Calculated properties

Calculations on IrNi5CuAg (space group Immm) with MACE-MPA-0 (machine-learned potential) yield a volume of 12.4 Å³ per atom.
With r²SCAN, we obtain for CsLiZrF6 (space group P312) (+3% biaxial strain in the (0001) plane) a harmonic mean of the directional hole effective masses of 2.846 m0, an E_strain of 4.416 meV atom⁻¹ and an average in-plane stress (tensile positive) of 1.455 GPa.
Calculations on NbRu3O8 (space group C2/m) (pressurized to 5 GPa) with PBEsol+U yield a DOS near EF (about ±0.4 eV) of 0.690 states/eV per atom.
Calculations on Tl2Ag2SeS (space group Pmma) with PBEsol yield a total-energy difference E − E(ordered P4mm) of 2.329 meV atom⁻¹.
Calculations on BaMg2Pd (space group Cmcm) with HSE06 (remark: doubtful: the k-mesh, or the interpolation on it, may be too coarse) yield a DOS near EF (about ±0.2 eV) of 0.483 states/eV per atom.
With TM, we obtain for MgPt4PdSb (space group P4/mmm) a ΔHf of -0.46 eV atom⁻¹.
Calculations on BaSrSnO4 (space group Cmcm) with GW (G0W0@r2SCAN) yield a calculated direct gap Eg,dir of 4.806 eV.
With LDA, we obtain for krypton (space group Fm-3m) a CBM effective mass of 0.40 m0. When Kr (solid, Fm-3m) is measured, the electron mass is 0.5 m_e (from Wannier series of methyl iodide impurity, impurity absorption spectra).
Calculations on BaSbAs2 (space group C2/m) (at 4 GPa) with PBEsol yield a DOS near EF (about ±0.2 eV) of 0.169 states/eV per atom.
Calculations on YLuN2 (space group P-3m1) (pressurized to 4 GPa) with r²SCAN (remark: doubtful) yield an extinction coefficient at 589 nm of 0.809.
Calculations on Mg2Cd3ZnS6 (space group P2/m) with r²SCAN yield a shortest Cd–neighbor distance in the first coordination shell of 2.595 Å and a maximum distance from Cd to its first-shell neighbors of 2.731 Å.
Calculations on FeRhO4 (space group Imm2) with PBEsol yield a ΔHf of -1.10 eV atom⁻¹.
With r²SCAN, we obtain for Ge2TeS3 (space group C2) (-1% uniaxial strain along [010]) a median of the optical transition energies of 5.203 eV, an E_strain of 0.294 meV atom⁻¹ and a uniaxial stress (tension positive) of -0.251 GPa.
Calculations on Cr5NiTe8 (space group P2/m) (biaxial ε∥ = -1.5%, (001) plane) with PBEsol yield a DOS near EF (about ±0.4 eV) of 0.509 states/eV per atom, a DOS spin polarization near EF of 34.50 %, a largest atomic spin magnetic moment of 2.989 μB, an E_strain of 3.125 meV atom⁻¹ and an average in-plane stress (tensile positive) of -1.442 GPa.
Calculations on SrCuO2 (space group Cmcm) (-1% axial strain in the [010] direction) with r²SCAN yield a volume of 13.5 Å³ per atom.
With GFN1-xTB (tight binding), we obtain for ordered Ge0.8Si0.2C (space group Cm) (+1% axial strain in the [010] direction) a volume of 12.6 Å³ per atom.
With r2SCAN+D3(BJ), we obtain for BaBiF6 (space group C2/m) (same cell size and shape as CaBiF6) an average nearest-neighbour interatomic distance of 2.149 Å and a ⟨dNN⟩ (Ba site, 6-fold coordination) of 2.565 Å.
Calculations on CoAg3Au2Sn8 (space group Pm) with HSE06 yield a DOS near EF (about ±0.4 eV) of 0.353 states/eV per atom.
Calculations on lithium metaaluminate (space group P63/mmc) with PBEsol yield a volume of 9.8 Å³ per atom. When LiAlO2 (P41212) is measured, the volume is 10.43 Å³/atom (345 K, diffraction).
With PET-OMat-S (machine-learned potential), we obtain for In2Ga2AlSb5 (space group C2221) (biaxial ε∥ = -0.5%, (001) plane) a volume of 32.4 Å³ per atom.
Calculations on Ag12CuAu (space group Cmmm) (-1% axial strain in the [100] direction) with r²SCAN yield a DOS near EF (about ±0.4 eV) of 0.254 states/eV per atom.
Calculations on Pt3Co2 (space group Cmmm) with AM05 (remark: doubtful: it includes the strain energy of another functional's geometry) yield a ΔHf of -0.03 eV atom⁻¹.
With HLE17, we obtain for HfOSe (space group P4/nmm) (biaxial ε∥ = -1.5%, (110) plane) a calculated direct gap Eg,dir of 1.274 eV.
Calculations on PbRuO3 (space group P21/m) (pressurized to 2 GPa) with r2SCANh yield a calculated Eg of 1.02 eV.